beryllium (Be) [P6_3/mmc, no. 194] / optB86b-vdW / lowest optical phonon at the zone centre (negative if imaginary): 463.4 cm⁻¹
Ga4PAs3 [P3m1, no. 156] / GFN1-xTB (tight binding) / volume: 23.6 Å³ per atom
In4Al3P3As4 [R3m, no. 160], -0.5% biaxial strain in the (0001) plane / PBEsol / lattice constant a: 4.096 Å / lattice constant c: 70.83 Å / density: 4.515 g/cm³ / mean distance to the nearest neighbour: 2.464 Å / shortest distance from As to its first shell of neighbours: 2.487 Å / longest distance from As to its first shell of neighbours: 2.633 Å
cesium zinc arsenide CsZn4As3 [P4/mmm, no. 123] / PBEsol / formation energy: -0.28 eV per atom
Ga2PAs [P3m1, no. 156] / GW (G0W0 from PBEsol) / calculated smallest direct gap: 1.517 eV [lab value: GaP0.5As0.5 (alloy, F-43m): smallest direct gap = 2.04 eV (polycrystal, 1e+17 carriers per cm³, 300 K, electroreflectance)]
CsLuS2O8 [C2/m, no. 12], +1.5% biaxial strain in the (100) plane / r2SCAN (remark: doubtful) / hole mass (harmonic mean over directions): 3.711 m_e
high tridymite (silica), +2.4% uniaxial strain along [11-20], other dimensions held / PBEsol / energy relative to the unstrained cell: 6.615 meV/atom / uniaxial stress, positive in tension: 5.247 GPa
zincblende SiGe [F-43m, no. 216], -2.25% biaxial strain in the (001) plane / Tersoff (force field) / energy relative to the unstrained cell: 10.63 meV/atom / mean in-plane stress, positive in tension: -3.621 GPa
Tl2Y2S3O [Pm, no. 6] / PBEsol / mean electron effective mass: 0.65 electron masses
MnFe3Pd2Ni2 [P4mm] / PBEsol / calculated band gap: 0.00 eV
Cs2TiF6 [P-3m1] / PET-OMat-S (machine-learned potential) / volume: 19.7 Å³ per atom [lab value: volume = 18.59 Å³/atom (295 K, diffraction)]
Ti5CN4 [R-3m, no. 166] / PET-OMAD-S (machine-learned potential) / volume: 9.4 Å³ per atom
Zr2CN [P-3m1] / PBE / density of states within about 0.4 eV of the Fermi level: 0.236 states/eV per atom / energy relative to the P3m1 order: 16.64 meV/atom
Hf-Ag compound HfAg [P4/nmm, no. 129] / LDA / lowest optical phonon at the zone centre (negative if imaginary): 127.9 cm⁻¹
titanium tin sulfide TiSnS4 [P3m1, no. 156], -2% biaxial strain in the (0001) plane / GW (G0W0 from PBE) / calculated band gap: 1.05 eV
dyscrasite (Ag3Sb) [Pmm2, no. 25], +1% biaxial strain in the (001) plane / PBEsol (remark: doubtful) / energy relative to the unstrained cell: 1.404 meV/atom